Calculated properties

At the DFT-HSE06 level, NiCu8 (001) (I4/mmm) (5.3 Å film) (remark: doubtful) shows a density of states within about 0.2 eV of the Fermi energy of 0.276 states/eV per atom.
At the DFT (LDA) level, the (11-20) surface of AlB2-type CrB2 (P6/mmm) (4.4 Å film) (remark: doubtful: it includes the strain energy of another functional's geometry) shows a surface energy σ of 3.2 J/m².
At the MACE-MPA-0+D3(BJ) (machine-learned potential) level, Mg2GeO4 (Pbam) (remark: without LO-TO splitting) shows an ω_max(Γ) of 688 cm^-1. In experiments on Mg2GeO4 (Fd-3m), the highest zone-centre phonon is 777 cm⁻¹ (powder, Raman).
According to HISS, Hg substituting for Cd (next to 1 S and 3 Se) in Mg2Cd2S3Se (P3m1) (1 in 8) has a calculated widest DOS gap near the Fermi level EF of 2.514 eV and a calculated HOMO-LUMO gap of 2.514 eV.